Computed values

When Bi2Te2Se in Immm is calculated with DFT (LDA) (remark: without LO-TO splitting), the maximum zone-center phonon frequency (no LO-TO splitting) is 136 cm-1. In experiments on Bi2Te2Se (R-3m), the highest zone-centre phonon is 157.7 cm⁻¹ (8 K, Raman scattering). We ran DFT (LDA) on Cs4Ca4SbPAs2 in I4mm and found that its theoretical band-gap energy is 1.7 eV. When gamma-TiAl in P4/mmm is calculated with HSEsol, the lowest zone-center optical phonon frequency (negative if imaginary) is 283.2 cm-1. When K2PdH2 in I4/mmm is calculated with EV93, the ⟨ε∞⟩ is 4.871 and the long-wavelength index of refraction (isotropic average) is 2.207. We ran DFT-PBEsol on half-Heusler LiInGe and found that its cell volume per atom is 21 Å³ per atom. We ran HSE06+BSE on CuC2N3 in Cmcm (+1% biaxial strain in the (001) plane) and found that its binding energy Eb of the lowest-energy direct exciton is 0.840 eV, its lowest optically allowed excitonic transition energy is 3.291 eV and its n_BSE(589 nm) is 2.239. We ran rVV10 on Sb4SSe3Te2 in R3m (remark: doubtful: the gap is so narrow that the bands may be inverted) and found that its effective mass of electrons is 0.39 mₑ. When TaRh2Ni in P4/mmm is calculated with HSE12s, the lowest zone-center optical phonon frequency (negative if imaginary) is 121.1 cm-1.